According to HISS+SOC, the HgPb2F6 (100) surface (No. 71) (8.2 Å thick layer) has a calculated Eg^dir of 5.040 eV. According to r2SCAN, ScPd4Au3 (I4/mmm) has an E_f of -0.52 eV atom⁻¹. Experimentally, NpSe (Fm-3m) has an ordered moment of 1.3 μB (for Np). According to LDA, rock-salt NpSe has a N(E) within ~0.2 eV of EF of 3.911 states/eV per atom, an average band velocity magnitude at EF of 0.925 10⁵ m/s, a spin polarization around the Fermi energy of 82.67 % and a maximum local spin moment of 3.755 μ_B. According to r2SCAN, V6ZnHgN (I4/mmm) has a N(E) within ~0.4 eV of EF of 0.874 states/eV per atom and a V6Zn2N–V6Hg2N mixing energy (P4/mmm endmembers as reference) of 5.001 meV per atom. At the r2SCAN level, the (001) surface of VRh (P2/m) (19.5 Å film) shows a ⟨dNN⟩ of 2.543 angstrom, a distance between the top and bottom atomic planes of the slab of 17.34 angstrom and a minimum distance between any two atoms of 2.491 angstrom. At the MGGAC level, a two-dimensional structure of ZrHf2S4Se2 (No. 8) (1-layer-thick film) (remark: doubtful) shows an ionization energy of 6.65 eV. At the SG4 level, Cr substituting for W in W2C (P-31m) (1 in 18) shows a N(E) within ~0.4 eV of EF of 0.582 states/eV per atom. According to HSE06, the (11-20) surface of In3Al2P4Sb (R3m) (8.3 Å film) has a calculated bandgap of 1.70 eV. At the PBEsol level, Mn substituting for Y in Y2C3N6 (C2/m) (25% Mn) shows a net μ_spin per cell of 4 μ_B and a maximum local spin moment of 3.464 μ_B. At the HISS level, a thin (010)-oriented layer of Zr3Fe2Si4 (~8 Å thick, indexed on the ordered crystal's axes, outermost Fe replaced by Mn) (remark: doubtful) shows a WF of 4.24 eV. At the HSE06 level, K2Sb2STe2Se (No. 1) shows a K2Sb2SSe3–K2Sb2STe3 mixing energy (P1 endmembers as reference) of 13.47 meV per atom. According to HSE06, the Al_{B} defect (site 2 of 2) in InB4Sb5 (No. 8) (1 of 12 replaced) has a N(E) within ~0.4 eV of EF of 0.040 states/eV per atom. At the HISS level, Ga4Al4Ti4Cd3Li (No. 42) shows a N(E) within ~0.4 eV of EF of 0.269 states/eV per atom and a CdTiAlGa–LiTiAlGa mixing energy (Pmm2 endmembers as reference) of 7.023 meV per atom. At the r2SCAN level, the v_{Ba}^{0} defect in Au4Ba3 (No. 148) (Au-rich case, periodic cell with 28 atoms) shows a defect formation enthalpy ΔHf of 0.09 eV. At the PET-OMAD-S (machine-learned potential) level, N substituting for C (next to 6 Hf) in Hf2Ta4C5 (C2/m) (1 in 15) shows a substitution energy E_sub of -1.95 eV. According to r2SCAN, the Cl_{O} defect (site 4 of 4) in TiLaP2O8 (No. 5) (1 of 32 replaced) has a unit cell dimension a of 8.124 angstrom, a cell parameter along the b axis of 5.319 angstrom, a c-axis lattice parameter of 7.337 angstrom, an average distance from the impurity site to its closest neighbour of 2.020 angstrom and a per-atom volume change ΔV/V0 of 2.503 %.